Calculated properties

Compound & Symmetry & Theory & Result & experimental value \\
\hline
MnAl5 & P-62m & r²SCAN & ⟨q_Bader⟩(Mn) -0.72 e; ⟨q_Bader⟩(Al) 0.14 e & - \\
KPb2F5 & Cmcm & r²SCAN shifted to the HSE06 gap with spin–orbit coupling & long-wavelength refractive index 1.61; electronic dielectric constant 2.58; 589 nm refractive index 1.64; long-wavelength birefringence 0.007; Δn(589 nm) 0.014; Abbe's number 26 & - \\
Na3Sc3TiS8 & R-3m & r²SCAN & closest Ti–S contact distance 2.47 Å; closest Sc–S contact distance 2.58 Å; closest Na–S contact distance 2.84 Å & - \\
Rh3PtZn4 & R-3m & r²SCAN & CIELAB lightness 78; CIELAB red-green coordinate a* -2; CIELAB b* 3; chroma (C*_ab) 4 & - \\
CaRh6Ge4 & P-6m2 & r²SCAN & free-carrier plasma energy without interband screening 3.20 eV; minimum unscreened ħω_p over polarizations 3.05 eV; lowest plasmon frequency 18.45 eV; fraction of incident sunlight absorbed by an opaque specimen 44 %; T_lum (film thickness 10 nm) 25 %; hyperbolic bandwidth 0.00 eV & - \\
Sr2Pd3AuAl4 & P-4m2 & r²SCAN & CIELAB lightness 88; CIELAB red-green coordinate a* -2; CIELAB b* 7; chroma (C*_ab) 7 & - \\
ordered BeSn0.5Si0.5P2 & I-4 & r²SCAN & rate of change of the band gap with pressure -17.4 meV/GPa; computed dE_g/d ln V 1.53 eV; computed logarithmic volume derivative of the minimum direct bandgap 2.12 eV; bulk modulus of elasticity 88.1 GPa & - \\
HfZrTiNi4As4 & Pm & r²SCAN & elastic stiffness constant C46 3.8 GPa & - \\
AgNi2GaF8 & Cmmm & r²SCAN+U & computed lowest direct bandgap 2.16 eV & - \\
Sr3Pt2Sb3 & Cmcm & r²SCAN+rVV10 & λ at the reflectance dip 500 nm; dip reflectivity R_dip 38 % & - \\
NbRu2Zn & P4/mmm & r²SCAN & average volume per atom 14.4 Å3/atom & - \\
Nb4P2S21 & C2 & r²SCAN+rVV10 & modulus of elasticity in shear 9.3 GPa; Young's modulus of elasticity 24.2 GPa; lateral contraction ratio ν 0.30; D_calc 2.95 g/cm^3; bulk modulus of elasticity 17.0 GPa; universal anisotropy index A^U 13 & - \\
ordered Hg0.5Cd0.5Se2C2N2 & I-4 & r²SCAN & average volume per atom 22.9 Å3/atom & volume 21.87 Å³/atom (291 K, diffraction) \\
C6H4CuN2O10 & C2/c & r²SCAN+U+rVV10 & valence band edge splitting ΔE_v between spin channels 0.01 eV; CBM offset between the two spin channels 0.04 eV & - \\
NaPtPuO6 & P-31c & r²SCAN shifted to the HSE06 gap & computed absorption threshold measured from the band-gap energy 0.09 eV; direct-transition absorption onset at α = 10 × 10⁴ cm⁻¹ 2.27 eV; absorption coefficient at 589 nm from direct transitions 0.00 per μm; maximum theoretical PV efficiency for a 0.5-micrometer-thick absorber (direct absorption only) 18.4 % & - \\
Sc3SnN & Pm-3m & r²SCAN & free-carrier plasma energy without interband screening 3.71 eV; lowest plasmon frequency 14.83 eV; localised surface plasmon Q factor (−ε_1/ε_2) for 633 nm light 0.02; fraction of incident sunlight absorbed by an opaque specimen 53 %; T_lum (film thickness 10 nm) 46 %; absorptive part ε_2 of the interband dielectric function averaged from 800 to 2500 nm 18 & - \\